Relaxed structures from a DFT study of Pb on Mg's site in MgF2 (P42/mnm)

They can include metastable forms and reference structures, such as a clean host or a free molecule. Learned potentials proposed many of the starting structures, and made any amorphous part.

A periodic cell (F128Mg63Pb, charge +1, atomic moments summing to 0.9 μB), relaxed in r2SCAN:
192
Lattice="-9.2388 -9.2388 0 9.2388 -9.2388 0 0 -9.2388 12.1788" pbc="T T T"
Pb -0.014 -18.462 0.004
F -1.348 -15.353 0.001
Mg 0.013 -13.868 0
F -3.224 -12.466 0
F 1.409 -12.477 0
F 7.702 -10.773 0
F 3.23 -10.652 0
F -6.093 -10.59 0.001
F -1.398 -10.645 0
Mg 4.617 -9.252 0
Mg -4.614 -9.227 0
Mg 0.002 -9.239 0
F 6.1 -7.889 -0.001
F -3.226 -7.827 0
F 1.402 -7.834 0
F -7.689 -7.711 0
F -5.989 -5.992 0.001
F -1.406 -6.002 0
F 3.226 -6.011 0
Mg -4.617 -4.619 0
Mg -0.009 -4.611 0
Mg 4.617 -4.616 0
F -3.247 -3.245 0
F 1.355 -3.132 -0.001
F -3.72 -14.758 1.51
F 0.922 -14.78 1.53
F -5.52 -12.954 1.512
F -0.921 -12.978 1.51
F 3.715 -12.957 1.535
Mg -2.309 -11.555 1.516
Mg 2.311 -11.555 1.52
F -3.726 -10.16 1.511
F 0.915 -10.155 1.508
F 5.531 -10.16 1.531
F -5.527 -8.317 1.532
F -0.912 -8.323 1.508
F 3.729 -8.318 1.511
Mg -2.307 -6.923 1.52
Mg 2.313 -6.923 1.516
F -3.713 -5.522 1.535
F 0.923 -5.501 1.511
F -0.92 -3.701 1.531
Mg -2.366 -16.118 1.562
Mg 2.395 -16.091 1.585
Mg -6.877 -11.593 1.56
Mg 6.849 -11.627 1.585
F -0.969 -17.517 1.773
F -8.28 -10.195 1.754
F 1.405 -17.077 3.046
F -3.222 -12.463 3.034
F 1.401 -12.47 3.034
F -1.398 -10.643 3.026
F 3.225 -10.643 3.034
F 7.837 -10.644 3.048
Mg 0.002 -9.239 3.013
F -3.222 -7.836 3.034
F 1.402 -7.834 3.027
F -1.397 -6.008 3.035
F 3.224 -6.014 3.034
F -3.246 -17.057 3.065
F -1.423 -15.238 3.065
F 3.236 -15.245 3.103
Mg -4.619 -13.857 3.056
Mg -0.004 -13.858 3.052
Mg 4.621 -13.859 3.07
F -7.817 -12.474 3.064
F 6.005 -12.473 3.102
F -5.996 -10.656 3.064
Mg -4.607 -9.242 3.052
Mg 4.61 -9.236 3.052
Mg 0.007 -4.62 3.052
Mg 0.002 -18.48 3.228
F 0.916 -10.154 4.522
F -0.912 -8.324 4.522
F 3.702 -17.575 4.566
Mg -2.323 -16.157 4.596
Mg 2.307 -16.175 4.602
F -3.712 -14.764 4.566
F 0.903 -14.782 4.567
F 5.532 -14.769 4.577
F -5.524 -12.95 4.567
F -0.906 -12.944 4.566
F 3.709 -12.949 4.577
F 8.338 -12.935 4.567
Mg -6.915 -11.56 4.596
Mg -2.309 -11.552 4.552
Mg 2.312 -11.554 4.555
Mg 6.933 -11.544 4.603
F -3.7 -10.146 4.567
F 5.54 -10.142 4.566
F 3.703 -8.332 4.568
Mg -2.309 -6.925 4.554
Mg 2.313 -6.925 4.552
F 0.911 -5.532 4.566
F 0.92 -19.399 4.656
F -0.92 -17.56 4.656
Mg 0.002 -9.239 6.008
F -1.396 -19.874 6.114
F -3.227 -17.073 6.107
F 1.396 -17.082 6.113
F -6.018 -15.258 6.075
F 3.219 -15.259 6.104
F -1.403 -15.25 6.106
Mg -4.618 -13.857 6.086
Mg 0.002 -13.859 6.09
Mg 4.62 -13.859 6.093
F -7.832 -12.468 6.107
F -3.217 -12.457 6.075
F 1.406 -12.468 6.074
F 6.02 -12.459 6.104
F -6.009 -10.644 6.107
F -1.393 -10.635 6.065
F 3.23 -10.644 6.072
Mg -4.618 -9.239 6.089
Mg 4.621 -9.239 6.09
F -3.227 -7.834 6.072
F 1.399 -7.843 6.065
F -1.403 -6.01 6.072
Mg 0.001 -4.62 6.089
Mg 0 -18.478 6.171
F 0.923 -10.158 7.522
F -0.917 -8.318 7.523
F -0.907 -22.184 7.612
Mg -2.31 -20.792 7.627
Mg 2.313 -20.792 7.625
F -3.701 -19.386 7.612
F -5.537 -17.575 7.613
F 3.702 -17.572 7.611
Mg -6.93 -16.173 7.576
Mg -2.309 -16.163 7.624
Mg 2.312 -16.165 7.627
Mg 6.917 -16.157 7.582
F -8.336 -14.783 7.612
F -3.706 -14.767 7.602
F 0.91 -14.772 7.613
F 5.526 -14.766 7.612
F 3.714 -12.951 7.613
F -5.529 -12.948 7.603
F -0.901 -12.935 7.612
Mg 2.325 -11.56 7.583
Mg -2.304 -11.542 7.577
F -3.699 -10.141 7.613
F 0.915 -19.393 7.657
F -0.913 -17.563 7.658
Mg 0.004 -9.24 8.95
Mg -0.004 -23.097 9.127
F -3.222 -21.703 9.146
F 1.401 -21.709 9.145
F 3.225 -19.881 9.145
Mg -4.607 -18.481 9.127
Mg 4.61 -18.474 9.126
F -7.832 -17.076 9.132
F -3.222 -17.074 9.145
F 5.993 -17.056 9.113
F 3.224 -15.253 9.146
F -6.002 -15.243 9.076
F -1.398 -15.248 9.145
F 7.815 -15.237 9.114
Mg -4.617 -13.857 9.109
Mg 0.007 -13.859 9.127
Mg 4.62 -13.858 9.123
F -3.233 -12.471 9.076
F 1.421 -12.473 9.116
F 3.243 -10.655 9.116
F -1.401 -10.642 9.132
F -1.398 -19.883 9.153
Mg 0.002 -18.479 9.166
F 1.402 -17.074 9.153
F 8.273 -17.516 10.406
F 0.961 -10.192 10.425
F 0.922 -24.019 10.648
F 3.716 -22.195 10.644
F 5.533 -19.398 10.647
F -5.525 -17.555 10.648
Mg -6.843 -16.09 10.594
Mg 6.873 -16.119 10.616
F -3.712 -14.76 10.644
F -0.919 -12.94 10.649
Mg -2.389 -11.627 10.594
Mg 2.363 -11.593 10.62
F -0.921 -22.217 10.67
Mg -2.309 -20.794 10.663
Mg 2.311 -20.795 10.659
F -3.726 -19.399 10.668
F 0.915 -19.394 10.672
F -0.912 -17.562 10.672
F 3.73 -17.557 10.668
Mg -2.307 -16.162 10.659
Mg 2.313 -16.162 10.663
F 5.519 -14.758 10.67
F 0.923 -14.741 10.668
F 3.72 -12.955 10.667

A periodic cell (F128Mg63Pb), relaxed in r2SCAN:
192
Lattice="-9.2388 -9.2388 0 9.2388 -9.2388 0 0 -9.2388 12.1788" pbc="T T T"
Pb -0.062 -18.401 0.001
F -1.356 -15.336 0
F 3.281 -15.179 0
Mg 0.019 -13.876 0.003
Mg -4.63 -13.841 0.001
Mg 4.627 -13.849 0.001
F -3.221 -12.458 0.001
F 1.411 -12.468 0
F -6.079 -10.593 0.002
F -1.393 -10.638 0.001
F 3.234 -10.646 0.001
Mg 4.64 -9.254 0.001
Mg -4.629 -9.218 0
Mg 0.003 -9.236 0.001
F 6.094 -7.877 0
F -3.22 -7.827 0
F 1.403 -7.836 0.001
F -7.579 -7.665 -0.001
F -1.402 -6.008 0.002
F 3.223 -6.009 0
F -3.273 -3.273 0.001
F 1.365 -3.151 0.001
F -1.581 -1.629 0.003
F 0.927 -14.761 1.544
F -3.728 -14.743 1.51
F -0.912 -12.958 1.507
F -5.522 -12.948 1.519
F 3.715 -12.943 1.544
Mg 2.314 -11.55 1.521
Mg -2.305 -11.547 1.516
F -3.713 -10.152 1.508
F 5.523 -10.16 1.549
F 0.918 -10.149 1.508
F -0.909 -8.324 1.51
F 3.721 -8.322 1.506
Mg -2.308 -6.924 1.522
Mg 2.313 -6.924 1.516
F -3.706 -5.526 1.544
F 0.92 -5.515 1.508
F -0.923 -3.733 1.548
Mg -2.363 -16.114 1.576
Mg 2.405 -16.088 1.57
Mg -6.896 -11.571 1.564
Mg 6.859 -11.629 1.575
F -5.49 -8.303 1.554
F -1.031 -17.458 1.934
F -8.251 -10.228 1.851
F -3.217 -12.457 3.037
F 1.4 -12.456 3.037
F -1.394 -10.639 3.029
F 3.223 -10.634 3.038
Mg 0.004 -9.236 3.015
F -3.208 -7.84 3.043
F 1.404 -7.834 3.029
F -1.392 -6.017 3.041
F 3.222 -6.014 3.039
F 1.425 -17.06 3.061
F -3.308 -17.009 3.091
F -1.462 -15.169 3.089
F 3.241 -15.234 3.101
Mg -4.62 -13.851 3.061
Mg 4.624 -13.854 3.064
Mg -0.003 -13.848 3.052
F -7.789 -12.516 3.084
F 6.004 -12.473 3.102
F -5.952 -10.68 3.084
F 7.827 -10.66 3.068
Mg -4.599 -9.244 3.055
Mg 4.609 -9.227 3.054
Mg 0.013 -4.625 3.054
Mg 0.006 -18.48 3.21
F 0.917 -10.15 4.524
F -0.909 -8.323 4.525
F 3.711 -17.573 4.572
Mg -2.319 -16.153 4.591
Mg 2.309 -16.171 4.594
F -3.716 -14.754 4.583
F 0.904 -14.772 4.57
F 5.535 -14.767 4.572
F -5.52 -12.951 4.582
F -0.893 -12.924 4.573
F 3.711 -12.942 4.572
F 8.341 -12.942 4.572
Mg -6.913 -11.556 4.591
Mg -2.305 -11.547 4.554
Mg 2.314 -11.548 4.557
Mg 6.937 -11.543 4.598
F -3.686 -10.138 4.576
F 5.538 -10.136 4.569
F 3.689 -8.337 4.575
Mg -2.306 -6.923 4.56
Mg 2.313 -6.924 4.558
F 0.905 -5.542 4.573
F 0.926 -19.397 4.673
F -0.918 -17.556 4.677
Mg 0.004 -9.235 6.014
F -1.393 -19.875 6.115
Mg -4.616 -18.474 6.089
F -3.23 -17.064 6.106
F 1.4 -17.078 6.113
F 6.008 -17.064 6.074
F -6.017 -15.254 6.08
F 3.22 -15.256 6.101
F -1.406 -15.24 6.106
F 7.832 -15.24 6.074
Mg -9.235 -13.856 6.091
Mg -4.616 -13.854 6.097
Mg 0.005 -13.855 6.089
Mg 4.621 -13.855 6.083
F -7.825 -12.468 6.107
F -3.214 -12.453 6.078
F 1.412 -12.468 6.073
F 6.024 -12.454 6.102
F -6.001 -10.646 6.108
F -1.392 -10.634 6.065
F 3.237 -10.646 6.073
Mg -4.616 -9.235 6.091
F 1.401 -7.837 6.067
Mg 0.003 -18.476 6.165
F 0.927 -10.155 7.508
F -0.917 -8.313 7.503
F -0.893 -22.165 7.608
Mg -2.305 -20.788 7.625
Mg 2.314 -20.787 7.623
F -3.686 -19.378 7.605
F -5.528 -17.573 7.609
F 3.689 -17.576 7.606
Mg -6.928 -16.169 7.585
Mg -2.306 -16.161 7.621
Mg 2.312 -16.164 7.623
Mg 6.919 -16.152 7.589
F -8.336 -14.772 7.612
F -3.701 -14.764 7.608
F 0.905 -14.782 7.607
F 5.521 -14.754 7.597
F 3.717 -12.951 7.598
F -5.526 -12.94 7.609
F -0.899 -12.941 7.607
Mg 2.325 -11.555 7.591
Mg -2.301 -11.54 7.583
F -3.7 -10.134 7.611
F 0.918 -19.388 7.656
F -0.909 -17.561 7.656
Mg 0.007 -9.238 8.97
Mg -0.004 -23.087 9.129
F -3.217 -21.696 9.143
F 1.401 -21.696 9.142
F 3.221 -19.872 9.142
Mg -4.599 -18.483 9.126
Mg 4.608 -18.466 9.127
F -7.813 -17.058 9.117
F -3.211 -17.076 9.137
F 5.929 -17.008 9.089
F -1.39 -15.256 9.14
F 3.221 -15.252 9.142
F -5.995 -15.233 9.078
F 7.776 -15.169 9.091
Mg -4.614 -13.853 9.117
Mg 0.013 -13.863 9.126
Mg 4.617 -13.85 9.119
F -3.233 -12.471 9.079
F 1.45 -12.516 9.097
F -1.411 -10.658 9.114
F 3.286 -10.679 9.097
F -1.395 -19.879 9.152
Mg 0.003 -18.476 9.165
F 1.402 -17.073 9.151
F 8.208 -17.456 10.245
F 0.988 -10.226 10.328
F 0.927 -23.998 10.638
F 3.716 -22.181 10.636
F 5.523 -19.397 10.632
F -5.491 -17.542 10.626
Mg -6.834 -16.086 10.608
Mg 6.875 -16.114 10.604
F -3.706 -14.764 10.637
F -0.924 -12.969 10.63
Mg -2.379 -11.627 10.608
Mg 2.343 -11.571 10.617
F -0.911 -22.199 10.676
Mg -2.305 -20.787 10.665
Mg 2.314 -20.789 10.659
F -3.71 -19.39 10.672
F 0.919 -19.387 10.672
F -0.909 -17.562 10.671
F 3.722 -17.559 10.675
Mg -2.307 -16.162 10.658
Mg 2.312 -16.164 10.664
F 0.92 -14.755 10.669
F 5.511 -14.743 10.669
F 3.717 -12.948 10.662
Mg -0.01 -13.838 12.177

A periodic cell (F52Mg25Pb, charge -2), relaxed in r2SCAN with forces of up to 0.29 eV/Å left:
78
Lattice="9.2388 0 -3.0447 0 4.6194 -9.1341 4.6194 9.2388 0" pbc="T T T"
F 8.226 9.913 -10.786
Mg 6.881 6.946 -10.665
Mg 11.501 11.593 -10.679
F 10.151 13.023 -10.657
F 10.153 8.331 -10.609
F 8.285 5.683 -10.392
F 8.178 12.028 -9.452
Pb 0.583 5.015 -9.166
F 5.935 6.026 -9.199
F 10.675 5.993 -9.157
F 3.248 7.987 -9.21
Mg 9.166 9.258 -9.165
Mg 4.624 9.361 -9.178
F 10.594 10.626 -9.171
F 6.019 10.718 -9.197
Mg 4.445 4.604 -9.124
Mg 9.167 4.603 -9.067
F 7.73 7.901 -9.106
F 12.286 12.531 -9.083
F 2.701 4.4 -8.119
Mg 2.401 6.983 -7.658
Mg 11.497 6.963 -7.656
F 5.499 8.39 -7.672
F 12.934 10.212 -7.704
Mg 6.999 11.702 -7.671
F 5.412 3.725 -7.626
F 8.295 5.584 -7.599
Mg 6.802 6.906 -7.647
F 10.074 8.338 -7.637
F 3.691 10.207 -7.637
F 8.29 10.17 -7.634
Mg 11.455 11.561 -7.641
F 4.124 6.052 -7.452
F 5.379 12.553 -7.089
F 7.723 3.299 -6.151
Mg 4.618 9.296 -6.156
F 10.523 10.675 -6.154
Mg 4.585 4.683 -6.117
Mg 9.169 4.652 -6.106
F 10.592 6.042 -6.136
F 7.784 7.845 -6.143
F 3.133 7.977 -6.066
Mg 9.145 9.259 -6.122
F 6.163 10.477 -6.06
F 3.3 3.181 -5.991
F 6.135 5.928 -6.047
F 12.842 10.239 -4.928
F 10.155 3.758 -4.681
F 5.479 8.275 -4.694
F 10.103 8.338 -4.675
Mg 2.28 2.305 -4.597
Mg 6.863 2.31 -4.637
F 5.495 3.713 -4.59
F 8.325 5.495 -4.566
F 3.685 5.571 -4.589
Mg 6.947 6.932 -4.602
Mg 11.488 6.933 -4.604
F 0.873 3.724 -4.492
F 8.325 10.134 -4.535
F 6.04 5.931 -3.157
F 7.991 7.718 -3.154
Mg 4.594 9.228 -3.182
F 1.378 1.424 -3.113
F 5.999 1.416 -3.084
F 7.845 3.121 -3.115
F 3.216 3.227 -3.069
Mg 9.27 4.492 -3.086
Mg 4.588 4.626 -3.096
F 10.568 5.938 -3.062
F 3.176 7.842 -3.115
F 12.185 7.791 -3.097
Mg 9.279 9.205 -3.067
F 5.778 8.252 -2.031
Mg 6.987 6.803 -1.664
F 3.677 0.897 -1.593
F 5.523 3.761 -1.567
F 3.703 5.576 -1.605
Mg 2.3 2.355 -1.53

A periodic cell (F52Mg25Pb), relaxed in r2SCAN:
78
Lattice="9.2388 0 -3.0447 0 4.6194 -9.1341 4.6194 9.2388 0" pbc="T T T"
Mg 6.835 6.986 -10.588
F 10.137 8.292 -10.626
F 8.306 10.103 -10.643
Mg 11.463 11.459 -10.615
F 10.136 12.931 -10.626
F 8.166 5.655 -10.187
Mg 4.59 4.65 -9.127
F 10.657 6.031 -9.127
F 1.713 6.128 -9.135
F 5.899 6.106 -9.079
F 3.289 7.935 -9.131
F 7.752 7.925 -9.088
Mg 9.214 9.208 -9.11
Mg 4.64 9.314 -9.134
F 10.591 10.604 -9.1
F 6.001 10.718 -9.131
F 12.429 12.435 -9.13
F 7.803 12.498 -9.136
Mg 9.241 4.604 -8.979
F 12.951 10.168 -7.689
F 5.507 3.721 -7.637
F 3.731 5.551 -7.566
Mg 6.913 6.937 -7.59
Mg 11.537 6.93 -7.607
Mg 2.411 7.005 -7.571
F 10.131 8.316 -7.595
F 5.541 8.37 -7.616
F 3.69 10.14 -7.592
F 8.311 10.142 -7.613
Mg 6.963 11.552 -7.581
Mg 11.525 11.55 -7.614
F 8.323 5.548 -7.517
F 0.967 3.656 -7.339
F 3.273 3.199 -6.055
F 7.742 3.306 -6.118
Mg 4.63 4.625 -6.089
F 6.021 6.02 -6.075
F 10.612 5.978 -6.11
F 7.845 7.837 -6.074
Mg 9.217 9.243 -6.088
Mg 4.646 9.26 -6.118
F 6.073 10.607 -6.065
F 10.519 10.707 -6.13
Mg 9.21 4.593 -6.039
F 3.239 7.874 -6.045
F 12.798 10.273 -5.025
Mg 2.332 2.299 -4.559
Mg 6.842 2.355 -4.621
F 10.144 3.669 -4.553
F 3.707 5.551 -4.582
Mg 11.466 6.841 -4.593
Mg 6.949 6.917 -4.567
F 5.557 8.317 -4.633
F 10.158 8.319 -4.589
F 0.903 3.671 -4.479
F 5.517 3.745 -4.54
F 8.308 5.481 -4.529
F 8.358 10.145 -4.537
Mg 4.637 9.222 -3.181
F 3.254 3.257 -3.08
Mg 4.607 4.682 -3.06
F 6.05 6.001 -3.062
F 7.904 7.798 -3.063
Pb 9.088 0.172 -3.036
F 6.1 1.345 -3.042
F 1.448 1.398 -3.034
F 7.865 3.103 -3.035
Mg 9.209 4.55 -3.021
F 10.549 5.938 -3.035
F 12.306 7.59 -3.037
F 3.207 7.805 -3.046
Mg 9.271 9.208 -3.047
F 5.594 8.274 -1.773
F 3.784 0.948 -1.57
Mg 2.422 2.383 -1.555
F 5.521 3.774 -1.548
F 3.685 5.525 -1.546
Mg 6.964 6.92 -1.544

A periodic cell (F52Mg25Pb, charge +2), relaxed in HSE06:
78
Lattice="9.2388 0 -3.0447 0 4.6194 -9.1341 4.6194 9.2388 0" pbc="T T T"
F 10.185 8.292 -10.657
F 10.139 12.926 -10.653
F 8.318 5.532 -10.583
Mg 6.83 7.014 -10.636
F 8.359 10.075 -10.63
Mg 11.446 11.46 -10.583
F 10.635 6.008 -9.171
F 12.449 12.475 -9.165
Mg 4.633 4.628 -9.136
F 6.02 6.029 -9.144
F 1.455 6.055 -9.14
F 7.847 7.797 -9.145
F 3.234 7.854 -9.143
Mg 9.27 9.155 -9.111
Mg 4.611 9.284 -9.149
F 10.616 10.601 -9.078
F 5.985 10.733 -9.141
F 7.786 12.496 -9.145
Mg 9.239 4.615 -8.953
F 5.537 8.363 -7.658
F 12.962 10.191 -7.673
F 5.513 3.707 -7.616
F 3.699 5.542 -7.632
Mg 6.918 6.939 -7.597
Mg 2.423 7.012 -7.552
F 10.164 8.292 -7.586
F 8.357 10.09 -7.623
F 3.694 10.176 -7.632
Mg 7.041 11.472 -7.606
Mg 11.531 11.559 -7.598
F 0.923 3.701 -7.539
F 8.301 5.514 -7.547
F 3.217 3.23 -6.108
F 7.824 3.197 -6.061
Mg 4.609 4.644 -6.103
F 6.008 6.032 -6.094
F 10.616 5.978 -6.133
F 7.855 7.825 -6.085
Mg 9.254 9.213 -6.076
Mg 4.651 9.269 -6.143
F 10.645 10.628 -6.07
F 6.039 10.661 -6.117
Mg 9.212 4.589 -6.035
F 3.247 7.879 -6.045
Mg 2.331 2.298 -4.58
Mg 6.821 2.386 -4.572
F 5.505 3.768 -4.555
F 3.699 5.566 -4.592
Mg 11.44 6.846 -4.626
Mg 2.312 6.929 -4.567
Mg 6.945 6.919 -4.581
F 5.562 8.343 -4.631
F 8.35 10.15 -4.562
F 12.94 10.157 -4.64
F 0.901 3.666 -4.504
F 10.17 3.682 -4.546
F 8.326 5.494 -4.52
F 10.164 8.315 -4.546
Mg 4.624 9.241 -3.225
F 3.247 3.257 -3.1
Mg 4.592 4.703 -3.067
F 1.414 1.382 -3.013
F 6.077 1.361 -3.033
F 7.879 3.123 -3.037
Mg 9.252 4.574 -3.029
F 10.629 6.004 -3.035
F 6.015 6.061 -3.033
F 3.228 7.849 -3.008
F 7.843 7.829 -3.034
F 12.407 7.803 -3.038
Mg 9.23 9.229 -3.043
Mg 2.417 2.397 -1.595
F 5.545 8.326 -1.594
F 3.724 0.931 -1.525
F 5.504 3.783 -1.549
F 3.678 5.565 -1.521
Mg 7.033 6.843 -1.542
Pb 0.002 0.001 -0.001

A periodic cell (F52Mg25Pb, charge +1, net moment 1 μB), relaxed in HSE06:
78
Lattice="9.2388 0 -3.0447 0 4.6194 -9.1341 4.6194 9.2388 0" pbc="T T T"
Mg 6.859 6.986 -10.624
F 10.176 8.31 -10.643
F 8.34 10.09 -10.636
Mg 11.459 11.466 -10.605
F 10.131 12.927 -10.639
F 8.273 5.578 -10.436
Mg 4.621 4.639 -9.133
F 10.654 6.028 -9.148
F 1.559 6.138 -9.138
F 5.986 6.056 -9.12
F 7.822 7.845 -9.123
F 3.276 7.89 -9.139
Mg 9.254 9.182 -9.114
Mg 4.638 9.295 -9.146
F 10.613 10.607 -9.093
F 5.996 10.736 -9.138
F 7.791 12.505 -9.141
F 12.442 12.46 -9.15
Mg 9.245 4.617 -8.976
F 12.963 10.183 -7.675
F 5.515 3.715 -7.625
F 3.717 5.547 -7.607
Mg 6.922 6.941 -7.597
Mg 2.417 7.014 -7.566
F 10.158 8.307 -7.594
F 5.55 8.371 -7.641
F 8.344 10.116 -7.623
F 3.704 10.167 -7.62
Mg 7.014 11.509 -7.589
Mg 11.535 11.559 -7.612
F 8.314 5.53 -7.548
F 0.968 3.667 -7.407
F 3.261 3.209 -6.08
F 7.803 3.237 -6.092
Mg 4.628 4.635 -6.095
F 6.02 6.029 -6.091
F 10.622 5.984 -6.126
F 7.857 7.832 -6.086
F 3.253 7.879 -6.051
Mg 9.246 9.229 -6.084
Mg 4.654 9.268 -6.132
F 6.068 10.63 -6.088
F 10.608 10.658 -6.1
Mg 9.22 4.595 -6.046
F 12.898 10.2 -4.79
Mg 2.34 2.302 -4.567
Mg 6.857 2.358 -4.592
F 5.529 3.749 -4.554
F 10.17 3.693 -4.558
F 3.715 5.557 -4.585
Mg 11.459 6.849 -4.612
Mg 2.317 6.931 -4.567
Mg 6.954 6.92 -4.58
F 5.564 8.333 -4.632
F 10.16 8.316 -4.572
F 8.36 10.148 -4.553
F 0.912 3.677 -4.501
F 8.324 5.489 -4.534
Mg 4.634 9.24 -3.203
F 3.261 3.256 -3.086
Mg 4.617 4.684 -3.064
F 6.048 6.024 -3.054
F 7.885 7.811 -3.056
Pb 9.234 0.017 -3.042
F 1.436 1.399 -3.027
F 6.09 1.355 -3.038
F 7.884 3.119 -3.04
Mg 9.239 4.566 -3.031
F 10.599 5.973 -3.04
F 12.324 7.719 -3.04
F 3.222 7.832 -3.031
Mg 9.255 9.223 -3.046
F 5.593 8.289 -1.724
Mg 2.419 2.396 -1.573
Mg 7.011 6.88 -1.551
F 3.748 0.938 -1.541
F 5.533 3.773 -1.546
F 3.697 5.551 -1.534

A periodic cell (F52Mg25Pb), relaxed in HSE06 with forces of up to 0.19 eV/Å left:
78
Lattice="9.2388 0 -3.0447 0 4.6194 -9.1341 4.6194 9.2388 0" pbc="T T T"
Mg 6.895 6.936 -10.635
F 10.17 8.33 -10.634
F 8.335 10.087 -10.631
Mg 11.438 11.473 -10.626
F 10.077 12.911 -10.612
F 8.271 5.58 -10.418
Mg 4.651 9.306 -9.16
Mg 4.59 4.649 -9.132
F 5.957 6.06 -9.117
F 10.653 6.053 -9.134
F 1.552 6.257 -9.142
F 3.308 7.919 -9.144
F 7.807 7.855 -9.119
Mg 9.25 9.176 -9.12
F 10.606 10.602 -9.101
F 5.99 10.756 -9.144
F 7.756 12.517 -9.137
F 12.409 12.459 -9.146
Pb 4.762 13.699 -9.148
Mg 9.223 4.635 -9.001
F 12.958 10.184 -7.698
F 5.501 3.714 -7.641
F 3.701 5.537 -7.591
Mg 6.91 6.94 -7.612
Mg 2.394 7.016 -7.586
F 10.15 8.307 -7.598
F 5.549 8.377 -7.65
F 8.34 10.115 -7.639
F 3.718 10.189 -7.628
Mg 7.013 11.507 -7.563
Mg 11.528 11.558 -7.621
F 8.304 5.539 -7.547
F 1.049 3.594 -7.181
F 3.333 3.152 -6.051
F 7.784 3.249 -6.113
Mg 4.64 4.615 -6.091
Mg 9.212 4.597 -6.06
F 6.014 6.022 -6.104
F 10.62 5.984 -6.131
F 7.836 7.838 -6.103
F 3.246 7.88 -6.07
Mg 9.229 9.234 -6.09
Mg 4.649 9.267 -6.141
F 6.117 10.557 -6.063
F 10.587 10.661 -6.123
F 12.896 10.199 -4.827
F 5.534 8.312 -4.659
Mg 2.333 2.309 -4.564
Mg 6.895 2.304 -4.597
F 5.547 3.715 -4.564
F 10.165 3.715 -4.584
F 3.729 5.541 -4.584
F 8.317 5.487 -4.562
Mg 2.322 6.928 -4.571
Mg 6.943 6.923 -4.587
Mg 11.449 6.852 -4.607
F 10.128 8.308 -4.611
F 0.906 3.691 -4.491
F 8.352 10.136 -4.543
Mg 4.618 9.254 -3.194
F 3.266 3.254 -3.077
Mg 4.645 4.651 -3.068
F 6.105 5.938 -3.088
F 3.199 7.827 -3.052
F 7.955 7.754 -3.097
Mg 9.266 9.21 -3.052
F 1.431 1.424 -3.048
F 6.06 1.356 -3.042
F 7.861 3.136 -3.048
Mg 9.217 4.545 -3.044
F 10.57 5.923 -3.048
F 12.157 7.734 -3.045
F 5.681 8.213 -1.963
F 3.725 0.927 -1.551
Mg 2.397 2.398 -1.564
F 3.722 5.564 -1.552
Mg 7.02 6.877 -1.587
F 5.554 3.753 -1.538

A periodic cell (F52Mg25Pb, charge -1, net moment 1 μB), relaxed in HSE06:
78
Lattice="9.2388 0 -3.0447 0 4.6194 -9.1341 4.6194 9.2388 0" pbc="T T T"
F 8.317 10.11 -10.658
F 10.161 12.95 -10.666
Mg 6.92 6.932 -10.633
F 10.177 8.38 -10.576
Mg 11.486 11.469 -10.619
F 8.319 5.71 -10.198
F 1.443 6.468 -9.152
F 3.337 7.895 -9.151
Mg 4.646 9.299 -9.168
F 7.913 12.393 -9.154
Mg 4.612 4.62 -9.143
F 5.951 6.058 -9.11
F 7.754 7.942 -9.095
Mg 9.204 9.245 -9.11
F 10.59 10.633 -9.096
F 6.028 10.664 -9.149
F 12.353 12.486 -9.104
Pb 4.707 13.827 -9.129
Mg 9.225 4.608 -8.959
F 12.967 10.184 -7.753
F 5.497 3.721 -7.623
F 3.693 5.535 -7.622
Mg 6.921 6.94 -7.617
Mg 2.378 7.014 -7.589
F 5.539 8.341 -7.648
F 10.127 8.309 -7.618
F 3.69 10.096 -7.593
F 8.332 10.147 -7.595
Mg 6.95 11.549 -7.6
Mg 11.526 11.557 -7.599
F 8.333 5.574 -7.512
F 5.48 12.659 -7.085
F 3.274 3.199 -6.072
F 7.728 3.343 -6.127
Mg 4.622 4.626 -6.104
F 1.468 5.994 -6.077
F 6.017 6.02 -6.105
F 10.615 6.008 -6.126
F 3.253 7.847 -6.066
F 7.848 7.832 -6.085
Mg 4.665 9.234 -6.149
Mg 9.24 9.227 -6.087
F 6.16 10.488 -6.057
F 10.579 10.661 -6.122
Mg 9.205 4.623 -6.042
F 12.957 10.366 -5.074
F 5.53 8.277 -4.677
Mg 2.333 2.293 -4.589
Mg 6.921 2.301 -4.592
F 5.534 3.698 -4.596
F 10.193 3.772 -4.609
F 3.739 5.541 -4.574
Mg 11.497 6.847 -4.604
Mg 2.31 6.923 -4.577
Mg 6.946 6.913 -4.574
F 10.173 8.318 -4.576
F 8.376 10.139 -4.557
F 8.33 5.511 -4.543
F 0.902 3.675 -4.439
Mg 4.623 9.241 -3.232
F 1.494 1.374 -3.073
F 3.281 3.22 -3.1
Mg 4.666 4.611 -3.082
F 6.123 5.901 -3.099
F 3.157 7.847 -3.083
F 7.919 7.796 -3.083
F 6.004 1.421 -3.041
F 7.852 3.179 -3.049
Mg 9.236 4.548 -3.027
F 10.545 5.956 -3.04
F 12.409 7.436 -3.045
Mg 9.264 9.229 -3.049
F 5.542 8.115 -2.017
Mg 2.392 2.395 -1.576
F 3.702 5.48 -1.608
Mg 6.964 6.913 -1.562
F 3.71 0.906 -1.528
F 5.555 3.729 -1.544
